First-principles data

## VTiCN (R3m), [0001] axis strained by +2.4%, remaining dimensions unchanged
DFT (PBE) results
N(E) within ~0.2 eV of E_F: 0.436 states/eV per atom
average band velocity magnitude at E_F: 4.040 10⁵ m/s

## Sc2Te3, ultrathin sheet
DFT (PBEsol) results
conduction band minimum below the vacuum level: 4.8 eV

## NbV3O8 (C2/m)
HSEsol results
calculated electronic band gap: 0.0 eV

## ZnSiO3 (R32)
WC results
calculated electronic band gap: 3.3 eV

## TaW4Nb3 (Cmmm)
PET-MAD-S 1.6 (machine-learned potential) results
average volume per atom: 17 Å^3/atom

## CrFeCo2N4 (Cm), -1.5% biaxial strain in the (001) plane
DFT (PBEsol) results
N(E) within ~0.2 eV of E_F: 0.709 states/eV per atom
strain energy E_s: 3.343 meV atom⁻¹
mean biaxial stress (tension positive): -3.606 GPa

## B2 CoAl (Pm-3m), +2% uniaxial strain along [111]
DFT (PBE) results
N(E) within ~0.2 eV of E_F: 0.459 states/eV per atom
average band velocity magnitude at E_F: 3.023 10⁵ m/s
strain energy E_s: 4.524 meV atom⁻¹
uniaxial tensile stress (negative in compression): 6.164 GPa

## ScBi2AlO6 (R3)
PW91 results
average volume per atom: 13 Å^3/atom

## ScInN2 (R-3m)
r2SCAN meta-GGA results
K_0: 200 GPa

## In2Al3P5 (Imm2), -1% isotropic strain within the (100) plane
DFT (PBEsol) results
remark: without LO-TO splitting
ω_max(Γ): 446 cm^-1

## body-centered cubic Nb
r2SCAN meta-GGA results
N(E) within ~0.2 eV of E_F: 1.437 states/eV per atom
average band velocity magnitude at E_F: 5.870 10⁵ m/s

## Li3ScAs2Mo2O14 (P-1)
MACE-MPA-0 (machine-learned potential) results
lowest zone-center optical phonon frequency (negative if imaginary): 72.43 cm^-1

## wurtzite InP (P6_3mc), uniaxial [0001] strain of +3%
GFN1-xTB (tight binding) results
remark: without LO-TO splitting
ω_max(Γ): 330 cm^-1
lab value: unstrained InP (zinc blende (B3), F-43m): highest zone-centre phonon 306.9 cm⁻¹ (confocal micro-Raman)

## MgZnO2 (P3m1), +1.5% biaxial strain in the (0001) plane, other dimensions held
rigid-ion Morse (force field) results
lowest zone-center optical phonon frequency (negative if imaginary): 142.2 cm^-1

## Ag3Sn (Fm-3m)
SCAN results
N(E) within ~0.2 eV of E_F: 0.219 states/eV per atom
average band velocity magnitude at E_F: 11.93 10⁵ m/s

## Fe (I4/mmm), uniaxial [100] strain of -1.6%
SevenNet-0 (machine-learned potential) results
remark: doubtful
strain energy E_s: 0.713 meV atom⁻¹
uniaxial tensile stress (negative in compression): -1.537 GPa